Calculations on ordered VS1.5Te0.5 (space group P3m1) with vdW-DF-cx yield a net magnetic moment μ of 0.21 μB/atom.
With PBE+U, we obtain for the calcium manganese vanadium oxide CaMn2V2O7 (space group Cmc21) a net magnetic moment μ of 0.00 μB/atom.
Calculations on Sr2AgCrO4 (space group P4/mmm) with revPBE (remark: not the ground state) yield a net magnetic moment μ of 0.49 μB/atom.
With RPBE, we obtain for ordered EuCd0.5Zn0.5 (space group P4/mmm) a net magnetic moment μ of 3.58 μB/atom.
Calculations on Sc2MnO3S (space group P-6m2) with DFT (PBEsol) yield a net magnetic moment μ of 0.67 μB/atom.
Experiment gives Fe0.5Pd0.5 (alloy, Fm-3m) at ambient pressure a saturation moment per atom of 1.586 μB. With DFT (PBE), we obtain for L10 FePd (space group P4/mmm) (at 2.5 GPa) a net magnetic moment μ of 1.65 μB/atom.
Calculations on the potassium cobalt oxide K2Co3O4 (space group C2/c) with r2SCAN meta-GGA yield a net magnetic moment μ of 0.00 μB/atom.
With DFT-LDA, we obtain for cubic CaVO3 (space group Pm-3m) (at 9 GPa) (remark: doubtful) a net magnetic moment μ of 0.00 μB/atom.
Calculations on NiPS3 (nickel phosphorus trisulfide) (space group C2/m) (uniaxial strain ε = +2% along [100]) with vdW-DF-cx (remark: not the ground state) yield a net magnetic moment μ of 0.27 μB/atom.
Calculations on the thallium indium vanadium fluoride Tl2InVF6 (space group Fm-3m) with DFT (PBE) yield a net magnetic moment μ of 0.20 μB/atom.
Calculations on CuCrO2 (cuprous chromite) (space group C2/m) ((001) plane strained biaxially by +1%) with PW91 yield a net magnetic moment μ of 0.00 μB/atom.
Calculations on RuWO5 (space group I4mm) (at 6 GPa) with rSCAN yield a net magnetic moment μ of 0.19 μB/atom.
With DFT (PBEsol), we obtain for a 2D form of VTe2 (vanadium ditelluride) a net magnetic moment μ of 0.33 μB/atom.
With DFT (PBEsol), we obtain for a 2D form of WVS2Te2 (biaxial strain ε_∥ = +1.5%) a net magnetic moment μ of 0.00 μB/atom.
With HSEsol, we obtain for the thallium lithium iron fluoride Tl2LiFeF6 (space group P-3m1) a net magnetic moment μ of 0.50 μB/atom.
Calculations on Sr3Ru2O7 (bilayer strontium ruthenate) (space group I4/mmm) (uniaxial strain ε = -2.25% along [110]) with DFT (PBE) yield a net magnetic moment μ of 0.32 μB/atom.
With LAK, we obtain for W2V2Se3Te5 (space group P3m1) (FM state) a net magnetic moment μ of 0.17 μB/atom.
Calculations on the Mn-Fe-Ni compound Mn7FeNi8 (space group Fmmm) (uniaxial strain ε = -1% along [100]) with DFT (PBE) yield a net magnetic moment μ of 2.15 μB/atom.
Calculations on ordered CrP0.5As0.5 (space group P-6m2) with r2SCAN+rVV10 yield a net magnetic moment μ of 1.35 μB/atom.
With DFT (PBEsol), we obtain for alabandite (manganese sulfide) (same cell size and shape as MnSe) (remark: doubtful) a net magnetic moment μ of 2.36 μB/atom.
Calculations on the cesium manganese oxide Cs3Mn8O17 (space group C2/m) with PBE+U yield a net magnetic moment μ of 0.89 μB/atom.
Calculations on Co7NiP4 (space group Pm) with DFT (PBE) yield a net magnetic moment μ of 0.00 μB/atom.
Calculations on the tin ruthenium selenide SnRuSe4 (space group Cmmm) (same cell size and shape as PbRuSe4) with DFT (PBE) yield a net magnetic moment μ of 0.00 μB/atom.
Calculations on ordered CoGe0.5Si0.5 (space group P4/mmm) (same cell size and shape as Ru2GeSi) with DFT (PBEsol) yield a net magnetic moment μ of 0.35 μB/atom.
Calculations on the Mn-Fe-Co-Ni compound MnFeCo3Ni3 (space group P-4m2) (-3% biaxial strain parallel to (001), zero out-of-plane strain) with DFT (PBEsol) yield a net magnetic moment μ of 1.25 μB/atom.
With HSE06 hybrid DFT, we obtain for the titanium gallium aluminum antimonide TiGaAl2Sb4 (space group P-4m2) a net magnetic moment μ of 0.12 μB/atom.
Experiment gives Fe0.5Ni0.5 (alloy, Fm-3m) a saturation moment per atom of 1.56 μB (single crystal, 300 K, disordered, volume magnetization). With LAK, we obtain for the Ni-Fe compound NiFe (space group C2/m) a net magnetic moment μ of 1.81 μB/atom.
With rVV10, we obtain for the hafnium vanadium sulfide Hf3VS8 (space group P-3m1) ((0001) plane strained biaxially by -2%) a net magnetic moment μ of 0.08 μB/atom.
As measured, CrTe2 (P-3m1) has a saturation moment per atom of 0.5667 μB. With DFT (PBEsol), we obtain for 1T-chromium ditelluride a net magnetic moment μ of 0.81 μB/atom.
With DFT (PBE), we obtain for the europium cobalt silicide EuCo2Si2 (space group I4/mmm) ((001) plane strained biaxially by -3%) a net magnetic moment μ of 1.37 μB/atom.
With DFT-LDA, we obtain for Rh2Cu (space group I4/mcm) (+0.5% biaxial strain in the (100) plane) a net magnetic moment μ of 0.45 μB/atom.
Calculations on the lead vanadium oxide PbVO3 (space group P4mm) (+1.6% biaxial strain parallel to (110), zero out-of-plane strain) with r2SCAN meta-GGA yield a net magnetic moment μ of 0.20 μB/atom.